Computed values

M08-HX gives monoclinic aluminum sulfide (Al₂S₃) in C2/m a calculated bandgap of 5.16 eV. In experiments on Al2S3 (wurtzite), the band gap is 4.1 eV (298 K).
GGA-PBEsol predicts that rhombohedral NbZrCN in R3m (cell parameters taken from VZrCN) has a calculated bandgap of 0.00 eV.
evGW0@r2SCAN gives trigonal ordered AlTlS₀.₅Se₁.₅ in P3m1 (-3% equibiaxial strain in (0001)) a calculated bandgap of 0.42 eV.
HSE predicts that hexagonal WCu₅ in P6̄2m (cell parameters taken from WRu₅) has a calculated bandgap of 0.00 eV.
OFR2 gives hexagonal LaIrZn in P6̄m2 a calculated bandgap of 0.00 eV.
DD-r2SCANH gives hexagonal ordered LiSrP₀.₅Sb₀.₅ in P6̄m2 (cell parameters taken from Li₂Sr₂PAs) a calculated bandgap of 1.65 eV.
WC predicts that MnRuNiAl in F-43m (+1.5% uniaxial strain along [001]) has a calculated bandgap of 0.00 eV.
PBEsol+D3(BJ) predicts that orthorhombic zinc monoarsenide (pressure: 4 GPa) has a calculated bandgap of 0.38 eV. Measurements on ZnAs (Pbca) at ambient pressure find a band gap of 0.9 eV (diffuse reflectance).
HSE gives hexagonal ScZn₃ in P6₃/mmc a calculated bandgap of 0.00 eV.
rSCAN predicts that hexagonal ScAgGa in P6̄m2 (uniaxially strained by +1.5% along [11̄00]) has a calculated bandgap of 0.00 eV.
HSE predicts that FeSi-type ruthenium monosilicide (uniaxially strained by -1% along [110]) has a calculated bandgap of 0.70 eV. In the lab, unstrained RuSi (P213) shows a band gap of 0.31 eV (activated resistivity).
HSE predicts that HfNiP in P-6m2 (+2.4% biaxial strain in the (0001) plane) has a calculated bandgap of 0.00 eV.